First-principles data

Crystal & Symmetry & System & Functional & Remark & Result & expt. \\
\hline
tetragonal platinum monosulfide & - & neutral Pt interstitial, under +1.5% of biaxial strain in the (001) plane, 32-atom cell, Pt-rich & PET-OMAD-S (machine-learned potential) & - & formation enthalpy 2.72 eV & - \\
Y$_3$ScIn$_4$ & P4/mmm & - & r²SCAN & - & lattice parameter a 3.684 Å; lattice parameter c 14.98 Å & - \\
MnBiS$_2$Br & C2/m & - & HSE & not the ground state & average volume per atom 24.2 A^3/atom & - \\
tetragonal SrTiO3 & I4/mcm & F substituting for O (6-fold site), 4.17% F & HSE & - & calculated maximum gap around the Fermi energy 3.149 eV; calculated E$_{gap}$ (HOMO-LUMO) 0.000 eV & undoped SrTiO3 (perovskite, I4/mcm): band gap 3.26 eV (single crystal, 3 K, optical absorption) \\